Simulation summary

Task: estimate the DFT (PBEsol) result for Co2VGa (Fm-3m).
Answer: lattice parameter along the a axis 5.685 angstrom
When it is measured, a = 5.779 Å (Heusler).

Task: estimate the HSE06+D3 result for Gd1 S3 Sc1 (Pnma).
Answer: lattice parameter along the a axis 6.993 angstrom, lattice parameter b 9.348 angstrom and unit-cell parameter c 6.282 angstrom
Experiment gives it a = 7.036, b = 9.457, c = 6.383 Å (diffraction, on the paper's own axes).

Task: estimate the r2SCAN+rVV10 result for HoIr2 (Fd-3m).
Answer: lattice parameter along the a axis 7.481 angstrom
Measurements on it find a = 7.49 Å (diffraction).

Q: What does PBE+D3 give for Br5 Nb1 (P-1)?
A: The lattice parameter along the a axis is 6.505 angstrom, the lattice parameter b is 7.086 angstrom, the unit-cell parameter c is 9.631 angstrom, the angle between the b and c axes is 108.94 °, the unit cell parameter beta is 90.92 ° and the unit cell angle ∠(a, b) is 116.08 °.

Q: What does SCAN give for Ca5(PO4)3F (P63/m)?
A: The lattice parameter along the a axis is 9.331 angstrom and the unit-cell parameter c is 6.856 angstrom.
Measurements on Ca5(PO4)3F (P63/m) find a = 9.368, c = 6.884 Å (hexagonal).

Q: What does r2SCAN+D3 give for CsCl-type ScAu?
A: The lattice parameter along the a axis is 3.363 angstrom.
Experimentally, it has a = 3.37 Å (diffraction).

Task: estimate the rev-vdW-DF2 result for Br3 Ga1 (P21/c).
Answer: lattice parameter along the a axis 8.883 angstrom, lattice parameter b 5.554 angstrom, unit-cell parameter c 10.941 angstrom and unit cell parameter beta 107.63 °

Q: What does hybrid DFT (HSE06) give for Co3 Nb1 (P63mc)?
A: The lattice parameter along the a axis is 4.720 angstrom and the unit-cell parameter c is 16.416 angstrom.

Task: estimate the DFT (PBE) result for Ba2 Ga1 Se4 (P21/c).
Answer: lattice parameter along the a axis 13.359 angstrom, lattice parameter b 6.520 angstrom, unit-cell parameter c 20.988 angstrom and unit cell parameter beta 104.32 °
Measurements on Ba2 Ga1 Se4 (P21/c) find a = 13.239, b = 6.431, c = 20.643 Å (single crystal, single-crystal X-ray diffraction, on the paper's own axes).

Q: What does DFT (r2SCAN) give for LaIr2 (Fd-3m)?
A: The lattice parameter along the a axis is 7.710 angstrom.
When LaIr2 (Fd-3m) is measured, a = 7.694 Å (single crystal, single-crystal X-ray diffraction).

Task: estimate the rev-vdW-DF2 result for hcp Zn (P63/mmc).
Answer: lattice parameter along the a axis 2.597 angstrom and unit-cell parameter c 5.186 angstrom
Measurements on it find a = 2.665, c = 4.947 Å (293 K).

Q: What does PBE+U give for stannite Cu2CoSnS4?
A: The lattice parameter along the a axis is 5.449 angstrom and the unit-cell parameter c is 10.856 angstrom.
In the lab, Cu2CoSnS4 (I-42m) shows a = 5.399 Å (tetragonal).

Q: What does vdW-DF2 give for sigma-phase Ta2Al?
A: The lattice parameter along the a axis is 10.076 angstrom and the unit-cell parameter c is 5.302 angstrom.
Experiment gives it a = 9.828, c = 5.232 Å (Nb2Al type).

Task: estimate the BEEF-vdW result for Cs2 Ge3 Te8 Zn1 (P212121).
Answer: lattice parameter along the a axis 8.390 angstrom, lattice parameter b 14.112 angstrom and unit-cell parameter c 19.325 angstrom
Measurements on it find a = 8.134, b = 13.114, c = 18.826 Å (293 K, diffraction, on the paper's own axes).

Task: estimate the rVV10 result for pyrite-type RhSe2.
Answer: lattice parameter along the a axis 6.172 angstrom
Experimentally, it has a = 6.002 Å (pyrite, 66.7 at.% Se, X-ray powder diffraction).

Q: What does B3LYP give for tetragonal BiOBr (P4/nmm) (remark: it relaxed far from the starting structure)?
A: The lattice parameter along the a axis is 3.957 angstrom and the unit-cell parameter c is 11.711 angstrom.
When it is measured, a = 3.916, c = 8.077 Å (PbFCl type).

Task: estimate the rev-vdW-DF2 result for Cu1 La1 O1 Te1 (P4/nmm).
Answer: lattice parameter along the a axis 4.171 angstrom and unit-cell parameter c 9.286 angstrom
In experiments on it, a = 4.181, c = 9.344 Å.

Task: estimate the AM05 result for Li3Al2 (R-3m).
Answer: lattice parameter along the a axis 4.435 angstrom and unit-cell parameter c 13.984 angstrom
Measurements on it find a = 4.508, c = 14.259 Å.

Task: estimate the SCAN result for CrB-type YSi.
Answer: lattice parameter along the a axis 4.283 angstrom, lattice parameter b 10.546 angstrom and unit-cell parameter c 3.830 angstrom
Experiment gives it a = 4.26, b = 10.53, c = 3.83 Å (orthorhombic Cmcm, 300 K, powder XRD, on the paper's own axes).

Task: estimate the BEEF-vdW result for C2 Co1 Lu1 (Amm2).
Answer: lattice parameter along the a axis 3.450 angstrom, lattice parameter b 4.484 angstrom and unit-cell parameter c 5.987 angstrom
When it is measured, a = 3.421, b = 4.488, c = 5.989 Å (295 K, powder X-ray diffraction, on the paper's own axes).

Q: What does revPBE give for D03 Fe3Ga (Fm-3m)?
A: The lattice parameter along the a axis is 5.813 angstrom.
Experiment gives it a = 5.812 Å.

Q: What does DFT (LDA) give for Ba2ZnWO6 (Fm-3m)?
A: The lattice parameter along the a axis is 7.996 angstrom.
In experiments on Ba2ZnWO6 (Fm-3m), a = 8.118 Å (powder XRD).

Q: What does r2SCANh give for rutile-type OsO2?
A: The lattice parameter along the a axis is 4.495 angstrom and the unit-cell parameter c is 3.184 angstrom.
In experiments on it, a = 4.503, c = 3.184 Å (rutile type).

Task: estimate the hybrid DFT (HSE06) result for Cr1 F3 (R-3c).
Answer: lattice parameter along the a axis 5.117 angstrom and unit-cell parameter c 13.191 angstrom
When it is measured, a = 4.986, c = 13.214 Å (time-of-flight neutron powder diffraction).

Task: estimate the PBE0 result for Pb3(B3O7)(NO3) (Pnma).
Answer: lattice parameter along the a axis 10.499 angstrom, lattice parameter b 8.044 angstrom and unit-cell parameter c 11.245 angstrom
Experiment gives it a = 10.348, b = 7.891, c = 11.212 Å (293 K, diffraction, on the paper's own axes).

Q: What does r2SCAN+D3 give for TiMn2 (P63/mmc)?
A: The lattice parameter along the a axis is 4.941 angstrom and the unit-cell parameter c is 7.847 angstrom.
When it is measured, a = 4.831, c = 7.939 Å (MgZn2 type, X-ray diffraction).

Q: What does SCAN give for Ga1 S9 Sb1 Sm4 (Aea2)?
A: The lattice parameter along the a axis is 13.667 angstrom, the lattice parameter b is 14.043 angstrom and the unit-cell parameter c is 14.290 angstrom.
In experiments on it, a = 13.64, b = 13.983, c = 14.166 Å (293 K, diffraction, on the paper's own axes).

Q: What does RPBE give for NaCaB5O6(OH)6·5H2O (P-1)?
A: The lattice parameter along the a axis is 6.965 angstrom, the lattice parameter b is 9.418 angstrom, the unit-cell parameter c is 13.368 angstrom, the angle between the b and c axes is 104.07 °, the unit cell parameter beta is 90.14 ° and the unit cell angle ∠(a, b) is 113.14 °.

Task: estimate the BLYP result for Cu1 Ge1 La3 Se7 (P63).
Answer: lattice parameter along the a axis 11.003 angstrom and unit-cell parameter c 6.427 angstrom
In the lab, it shows a = 10.725, c = 6.133 Å (diffraction).

Task: estimate the rev-vdW-DF2 result for luberoite (Pt5Se4).
Answer: lattice parameter along the a axis 6.645 angstrom, lattice parameter b 4.655 angstrom, unit-cell parameter c 11.234 angstrom and unit cell parameter beta 101.42 °
Experiment gives Pt5Se4 (P21/c) a = 6.577, b = 4.61, c = 11.122 Å (X-ray diffraction, on the paper's own axes).

Q: What does AM05 give for orthorhombic ZnAs?
A: The lattice parameter along the a axis is 5.634 angstrom, the lattice parameter b is 7.207 angstrom and the unit-cell parameter c is 7.517 angstrom.
Experimentally, ZnAs (Pbca) has a = 5.679, b = 7.277, c = 7.559 Å (powder, X-ray diffraction, on the paper's own axes).

Task: estimate the r2SCAN+rVV10 result for pyrite-type CoSe2.
Answer: lattice parameter along the a axis 5.852 angstrom
Measurements on it find a = 5.85 Å (C2 (pyrite type)).